zirconium molybdenum sulfide (ZrMoS4) in Cm, #8
functional: PBE+D3(BJ)
unit-cell edge length a: 11.85 Å
unit cell dimension b: 3.313 Å
lattice parameter c: 5.857 Å
crystal density: 4.638 g/cm3
mean nearest-neighbour distance: 2.442 Å
lattice angle β of the conventional cell: 100.7 degrees

orthorhombic tridymite (SiO2) in C222_1, #20
functional: DFT (PBE)
unit-cell edge length a: 5.042 Å
unit cell dimension b: 8.898 Å
lattice parameter c: 8.397 Å
lab value: a = 5.034, b = 8.755, c = 8.212 Å (diffraction, on the paper's own axes)

stannite-type Cu2ZnSnS4
functional: DFT (PBEsol)
unit-cell edge length a: 5.379 Å
lattice parameter c: 10.78 Å
lab value: a = 5.427, c = 10.848 Å (kesterite, powder, X-ray diffraction)

In3GaAs4 in P-43m
functional: DFT (PBE)
unit-cell edge length a: 6.079 Å